First-principles data

Within PBEsol, HfZr3Ti4Pd4 (space group I4mm, tetragonal) is found to have an atomic volume of 17 Å³ per atom.
Within r2SCAN, Sc3RuAg2 (space group P4/mmm, tetragonal) is found to have an atomic volume of 19 Å³ per atom.
LaAlSi2 (space group P-3m1, trigonal) was studied in r2SCAN, where its atomic volume equals 22 Å³ per atom. Measurements on it find a volume of 21.80 Å³/atom (diffraction).
LaYCu2Si2 (space group P-3m1, trigonal) was studied in PET-OMat-S (machine-learned potential), where its atomic volume equals 20 Å³ per atom.
IrIn2 (space group I4/mcm) was studied in PBEsol, where its atomic volume equals 20 Å³ per atom.
Hf2Ta3VC6 (space group C2/m, monoclinic) was studied in PBEsol, where its atomic volume equals 11 Å³ per atom.
Within r2SCAN, PbTe2 (space group Pnnm, orthorhombic) is found to have an atomic volume of 40 Å³ per atom.
Cu3AsS4 (space group Fmm2, orthorhombic) was studied in PBEsol, where its atomic volume equals 18 Å³ per atom. When Cu3AsS4 (Pmn21) is measured, the volume is 18.37 Å³/atom (diffraction).
Within PBEsol, Y2O (space group Fddd) is found to have an atomic volume of 19 Å³ per atom.
Within r²SCAN+D3(BJ), Nb6Mo5Pt (space group Immm, orthorhombic) is found to have an atomic volume of 16 Å³ per atom.
MgCdSn2O6 (space group R3, rhombohedral) was studied in PBEsol, where its atomic volume equals 12 Å³ per atom.
Within PBEsol, BaLaNO (space group Pca21) is found to have an atomic volume of 23 Å³ per atom.
Within HSE06, MgCu2SiS4 (space group I-42m) is found to have an atomic volume of 19 Å³ per atom. In the lab, MgCu2SiS4 (Pmn21) shows a volume of 18.83 Å³/atom (293 K, diffraction).
Within r²SCAN+SOC, WRh2Cu (space group I4/mmm, tetragonal) is found to have an atomic volume of 14 Å³ per atom.
Within r2SCAN, Ti2In (space group P63/mmc, hexagonal) is found to have an atomic volume of 18 Å³ per atom.
MgZnO2 (space group Pna21, orthorhombic) was studied in rigid-ion Morse (force field), where its atomic volume equals 12 Å³ per atom.
AuHg2InS4 (space group Pmn21, orthorhombic) was studied in MACE-MPA-0 (machine-learned potential), where its atomic volume equals 27 Å³ per atom.
Within HSE06, SrCaPtCuAl4 (space group Pm, monoclinic) is found to have an atomic volume of 21 Å³ per atom.
Within PBEsol, Sr2Pd3Au3Ga2 (space group C2/m, monoclinic) is found to have an atomic volume of 20 Å³ per atom.
Within HSE06, Ti2AgAu3Ga2 (space group P4mm) is found to have an atomic volume of 17 Å³ per atom.
Within r²SCAN+rVV10, Ni7GaP2 (space group I4/mmm, tetragonal) is found to have an atomic volume of 11 Å³ per atom.
Within TM, MgIrLiZn (space group F222) is found to have an atomic volume of 14 Å³ per atom.
BNbO4 (space group F-43m, cubic) was studied in PBEsol, where its atomic volume equals 18 Å³ per atom. As measured, BNbO4 (I41/amd) has a volume of 8.81 Å³/atom (diffraction).
Within r2SCAN, Na3TaS4 (space group I-42m) is found to have an atomic volume of 28 Å³ per atom.